Calculated properties

At the DFT (r2SCAN) level, GaAlW2S8 (Cm, monoclinic) (sheared by +2.25% between the [010] and [100] axes) shows a mean nearest-neighbour distance of 2.319 angstrom, a shortest Ga–neighbor distance in the first coordination shell of 2.314 angstrom and a longest Ga bond length in the first coordination shell of 2.456 angstrom.
According to MACE-MPA-0 (machine-learned potential), CoMoCr2 (Fm-3m, cubic) has a shear modulus (VRH average) of 93.12 GPa, an aggregate Young's modulus Y (VRH) of 242.4 GPa, an ω_max(Γ) of the simulation cell of 208.5 cm^-1, a ν_VRH of 0.301, a polycrystalline longitudinal sound velocity of 6.215 km/s and an aggregate shear-wave velocity V_S of 3.314 km/s.
At the PET-OMat-S (machine-learned potential) level, InFe8 (I4/mmm, tetragonal) shows an enthalpy of formation of 0.1 eV atom⁻¹.
At the DFT (r2SCAN) level, Al3GaPSb3 (Pm, monoclinic) shows an avg. NN distance at the Sb site (4 neighbors) of 2.653 angstrom.
According to DFT-LDA, Al5Mn (P-62m, hexagonal) (biaxially strained by +0.5% in the (0001) plane) has a strain energy of 0.639 meV per atom and a direction-averaged in-plane stress σ_ip (positive for tension) of 1.399 GPa.
At the TM level, In4NP2Sb (P-4m2, tetragonal) shows an enthalpy of formation of 0.1 eV atom⁻¹.
At the DFT (r2SCAN) level, Al5GaPAs5 (P3m1, trigonal) (biaxially strained by -2.4% in the (0001) plane) shows a lattice constant a of 3.884 angstrom, a unit cell dimension c of 19.86 angstrom, a density ρ of 3.905 g/cm³, a mean nearest-neighbour distance of 2.402 angstrom, a shortest P–neighbor distance in the first coordination shell of 2.376 angstrom and a longest P bond length in the first coordination shell of 2.378 angstrom.
At the r2SCAN+rVV10 level, Ti2PdTe3Se3 (R3) (on the lattice of PdPt2Te3Se3) shows a mean nearest-neighbour distance of 2.574 angstrom and an avg. NN distance at the Ti site (6 neighbors) of 2.653 angstrom.
At the GW (G₀W₀@PBE) level, YAlN2 (P3m1) shows a calculated direct band gap of 3.411 eV.
According to rigid-ion Morse (force field), CaO (P63/mmc, hexagonal) (+1.5% biaxial strain parallel to (0001), zero out-of-plane strain) has a strain energy of 4.845 meV per atom and a direction-averaged in-plane stress σ_ip (positive for tension) of 3.636 GPa.
According to SCAN+rVV10, reidite (ZrSiO4) (I41/a, tetragonal) has a calculated direct band gap of 4.830 eV.
According to DFT (PBEsol), Sc2HfRu3Si3 (Amm2) has an atomic volume of 15 Å³ per atom.
According to rigid-ion Morse (force field), ZnMgO2 (P63mc, hexagonal) (at a pressure of 3 GPa) has an atomic volume of 12 Å³ per atom.
According to HSE12s+SOC, NiPdGe (P4/nmm, tetragonal) has a near-Fermi-level density of states (DOS, window half-width ≈ 0.2 eV) of 0.133 states/eV per atom.
According to r2SCAN+rVV10, BAl2InN3P (Amm2, orthorhombic) has an enthalpy of formation of -0.8 eV atom⁻¹.
According to PET-OMat-S (machine-learned potential), MnNb2 (I4/mmm, tetragonal) has an elastic tensor component C44 of 58.52 GPa, a ν_VRH of 0.348, a polycrystalline longitudinal sound velocity of 5.632 km/s, an aggregate shear-wave velocity V_S of 2.722 km/s and a Debye temperature Θ_D from the average sound velocity of 362.4 K.
According to vdW-DF3-opt2, ZrAl2 (P6/mmm) (-3% uniaxial strain along [1-100]) has a near-Fermi-level density of states (DOS, window half-width ≈ 0.2 eV) of 0.380 states/eV per atom, an average electron speed at the Fermi level of 6.335 10⁵ m/s and a uniaxial stress σ (positive in tension) of -5.809 GPa.
At the DFT (r2SCAN) level, In6Ir (P4/mmm, tetragonal) (at a pressure of 2 GPa) (remark: without LO-TO splitting) shows a top zone-centre optical mode of 167 cm^-1.
According to WC, Cu4Au (I4/m, tetragonal) has an atomic volume of 13 Å³ per atom.
At the DFT (PBEsol) level, GaCdIr2 (P4/mmm, tetragonal) shows an atomic volume of 15 Å³ per atom.
According to DFT (PBEsol), InZnAg (F-43m, cubic) has a bulk elastic modulus of 69 GPa.
According to hybrid DFT (HSE06), Na2Sb2STe2Se (P1, triclinic) has a calculated bandgap of 0.8 eV.
At the DFT (r2SCAN) level, fergusonite LaNbO4 (C2/c) shows a lattice constant a of 7.384 angstrom, a b lattice parameter of 11.56 angstrom, a unit cell dimension c of 5.230 angstrom, a density ρ of 5.859 g/cm³, a mean nearest-neighbour distance of 1.973 angstrom and a β angle of the conventional unit cell of 131.3 degrees. Experiment gives it a = 7.358, b = 11.538, c = 5.213 Å (single crystal, single-crystal X-ray diffraction, on the paper's own axes) and a density of 5.906 g/cm³ (monoclinic, powder, X-ray density, XRD unit cell).
According to PET-OMAD-S (machine-learned potential), PdTiGe (P63/mmc, hexagonal) has an enthalpy of formation of -0.7 eV atom⁻¹.
At the hybrid DFT (HSE06) level, BeCdSe2 (Pmc21) shows a calculated bandgap of 2.5 eV.
At the hybrid DFT (HSE06) level, LiCaAs (I4/mmm, tetragonal) shows an elastic tensor component C44 of 12.00 GPa, a ν_VRH of 0.262, a polycrystalline longitudinal sound velocity of 5.007 km/s, an aggregate shear-wave velocity V_S of 2.846 km/s and a Debye temperature Θ_D from the average sound velocity of 336.6 K.
According to mBEEF, Sc2SSe2 (Immm) (at 3 GPa) has a calculated bandgap of 0.9 eV.
At the SG4 level, NbV4C4 (I4/m, tetragonal) shows an enthalpy of formation of -0.6 eV atom⁻¹.
At the DFT (PBEsol) level, CoW2 (Cmmm, orthorhombic) (remark: without LO-TO splitting) shows a top zone-centre optical mode of 236 cm^-1.
According to r2SCAN+rVV10, Pb4S3Se3Te2 (P3m1) has a calculated bandgap of 0.0 eV.
At the DFT (PBEsol) level, Cu6TaTi2 (P6/mmm, hexagonal) shows an atomic volume of 13 Å³ per atom.
According to MS2, BeKSb (P-6m2, hexagonal) has a calculated bandgap of 1.1 eV.